First-principles data

rev-vdW-DF2 predicts that SmOBr (P4/nmm, no. 129) has a mean atomic volume of 20.0 Å³/atom. When SmOBr (P4/nmm) is measured, the volume is 20.50 Å³/atom (diffraction).
rev-vdW-DF2 gives Pt$_2$TiS$_6$ (R-3, no. 148) an electron effective mass of 1.47 m₀.
DFT (r2SCAN) predicts that Cd$_2$Pd$_3$Ni$_3$ (P-6m2, no. 187) (superlattice, 1/1 stacking) has an E$_{form}$ of -0.04 eV per atom.
r2SCAN+SOC predicts that Al$_2$Gd (P6/mmm, no. 191) has a net spin moment of 2.43 μ_B/atom. In the lab, Al2Gd (Fd-3m) shows a saturation moment per atom of 2.277 μB (pendulum magnetometer).
DFT-PBEsol predicts that ordered ScTa$_{0.5}$Nb$_{0.5}$N$_2$ (R3m, no. 160) (superlattice, 1/1 stacking) has an E$_{form}$ of -1.74 eV per atom.
PET-OMat-S (machine-learned potential) gives ScNbC2 (P63/mmc) a mean atomic volume of 12.0 Å³/atom.
WC gives Rb$_2$Sn$_2$AsBi (P3m1, no. 156) an E$_{form}$ of -0.30 eV per atom.
r2SCAN+rVV10 predicts that Cr$_2$WReTa$_4$ (Pmm2, no. 25) has a mean atomic volume of 15.5 Å³/atom.
DFT (r2SCAN) predicts that Mg2ZrTiO6 (R3) (2 + 2 superlattice) has a mean atomic volume of 10.8 Å³/atom.
DFT-PBEsol gives Pt$_4$NiRu (Amm2, no. 38) a DOS within ~0.4 eV of E$_F$ of 1.609 states/eV per atom, a spin polarization around the Fermi energy of -14.36 % and a maximum spin magnetic moment on a single atom of 0.683 Bohr magnetons.
r2SCAN+D3(BJ) predicts that 1T-HfTe$_2$ (P-3m1, no. 164) has a computed E$_{gap}$ of 0.00 eV.
DFT (r2SCAN) predicts that Zn$_3$Pt (I4/mmm, no. 139) has a R at 589 nm of 52.09 %, a 589 nm refractive index of 2.975, an extinction coefficient k at 589 nm of 3.007, a 193 nm refractive index of 1.356 and an extinction coefficient k at 193 nm of 2.058.